DFT results

The (11-20) surface of Sr3SSe2 (P-3m1) (6.5 Å film) was studied in HSE06, where its mean distance to the nearest neighbour equals 3.020 Å, its distance between the film's outermost nuclei equals 4.457 Å and its shortest distance between two atoms equals 2.948 Å.

Within r²SCAN, V_{Si} (q = 0) (site 4 of 4) in Ni3Si4Ti (Pm, no. 6) (32-atom supercell) is found to have a mean outward shift of the defect site's first shell of neighbours of -0.031 Å and a largest shift of a host atom of 0.447 Å.

Within r²SCAN, CrGaTa (C2/m, no. 12) is found to have a density of states within about 0.4 eV of the Fermi level of 0.670 states/eV per atom.

Within HSEsol+SOC, the (001) surface of Au2Cu (I4/mmm, no. 139) (film thickness 22.9 Å) (remark: doubtful) is found to have a density of states within about 0.2 eV of the Fermi level of 0.245 states/eV per atom.

Within r2SCAN+SOC, Al_{Ge} in GeMgY (I4/mmm, no. 139) (site fraction 1/10) (remark: doubtful: it includes the strain energy of another functional's geometry) is found to have a substitution energy of 1.60 eV.

Within HSE06, a (10-10) surface slab of PTe2Y3 (approximately 11 Å thick, indexed in the unit cell of the ordered structure) is found to have a density of states within about 0.2 eV of the Fermi level of 0.444 states/eV per atom.

Within HSE06, the (001) surface of FeNi6Pd2 (C2/m, no. 12) (film thickness 10.8 Å) (remark: doubtful: the run may have ended in a false, metastable or unconverged electronic or spin state) is found to have a magnetic moment of 1.07 μB per atom.

Within EAM (force field), the (110) surface of CoPt2Cu (P4/mmm) (3.8 Å film) is found to have a surface energy of 2.60 J/m².

Within BLYP, Ag2InO4Sc (P-3m1, no. 164) (remark: doubtful: it includes the strain energy of another functional's geometry) is found to have a formation energy of -1.76 eV per atom.

rock-salt indium phosphide (Fm-3m, no. 225) was studied in WC+SOC, where its density of states within about 0.4 eV of the Fermi level equals 0.461 states/eV per atom.

A sheet of GeBiTe3 (P-31m) (2 layers) was studied in r2SCAN+D3(BJ)-ATM, where its electron effective mass equals 0.12 electron masses.

AlTaY (P4/nmm, no. 129) was studied in HSE06, where its density of states within about 0.4 eV of the Fermi level equals 0.561 states/eV per atom.

A neutral Ta-on-Zr antisite in Zr4TaN4 (I4/m) (36-atom cell) was studied in r²SCAN, where its density of states within about 0.4 eV of the Fermi level equals 0.297 states/eV per atom.

Within SevenNet-l3i5+D3(BJ) (machine-learned potential), a neutral Mg interstitial in MgCdZn3O5 (Cm) (30-atom cell, from the pure elements) (remark: doubtful) is found to have a formation energy of 0.17 eV.

CN3Nb2Ta2 (P-3m1, no. 164) was studied in HSE12, where its computed band gap equals 0.00 eV.

The (001) surface of BaCuGa2 (Cmcm, no. 63) (film thickness 7.1 Å) was studied in PBEsol, where its work function equals 3.44 eV.

The (110) surface of Sc5GaTe4 (I4/m) (12.9 Å film) was studied in PBEsol, where its density of states within about 0.2 eV of the Fermi level equals 0.515 states/eV per atom.

Cl_{C} (site 5 of 7) in C7Nb3TaTi3 (R3m, no. 160) (with 3.57% chlorine) was studied in PBEsol (remark: doubtful: the average over energy may be far from the value at the Fermi level itself, and can even change the other way), where its density of states within about 0.4 eV of the Fermi level equals 0.290 states/eV per atom.

The (11-20) surface of Ba4BrHN2 (R-3m, no. 166) (film thickness 8.0 Å) was studied in r²SCAN, where its distance between the film's outermost nuclei equals 7.413 Å and its shortest distance between two atoms equals 2.492 Å.

Within WC, Y2RuNi (Fm-3m) is found to have a density of states within about 0.2 eV of the Fermi level of 0.572 states/eV per atom and a mean Fermi velocity of 3.945 10⁵ m/s.

A (110) film of HfTi2Se (about 10 Å thick (on the ordered crystal's own axes), with Mo for the outermost Ti) was studied in rev-vdW-DF2, where its work function equals 3.89 eV.

The (001) surface of CeClTe (P4/nmm, no. 129) (film thickness 8.1 Å) was studied in HISS (remark: doubtful: it includes the strain energy of another functional's geometry), where its surface energy equals 0.33 J/m².

Within PET-OMAD-S (machine-learned potential), AsBeCs4P (R3m, no. 160) is found to have a transverse speed of sound in a polycrystal of 1.262 km/s and an elastic Debye temperature of 123.2 K.

Within r²SCAN, Sb3Y5 (P63/mcm, no. 193) is found to have a lattice constant a of 8.979 Å and a lattice constant c of 6.337 Å. Experimentally, Sb3Y5 (P63/mcm) has a = 8.889, c = 6.326 Å (powder X-ray diffraction).